First-principles data

With r2SCAN+rVV10, we obtain for CsSbTe2 in R-3m a compression modulus of 30 GPa. With r2SCAN, we obtain for MgTi(BO₃)₂ in R3̄ a compression modulus of 158 GPa. With r2SCAN, we obtain for FePdPt in P3m1 a compression modulus of 203 GPa. Calculations on TiTa₂WReB₄C₃ in P3m1 with r2SCAN yield a compression modulus of 333 GPa. With r2SCAN, we obtain for Ti₂WPt in Fm3̄m a compression modulus of 214 GPa. Calculations on PtS-type platinous oxide with r2SCAN yield a compression modulus of 211 GPa. Calculations on C₁₀N₂SeF₆ in P2₁ with r2SCAN+D4 yield a compression modulus of 14 GPa. When FeBO3 (R-3c) is measured, the bulk modulus is 188 GPa (synchrotron powder XRD in a diamond anvil cell at room temperature). With r2SCAN+U+rVV10, we obtain for calcite-type FeBO3 in R-3c a compression modulus of 201 GPa.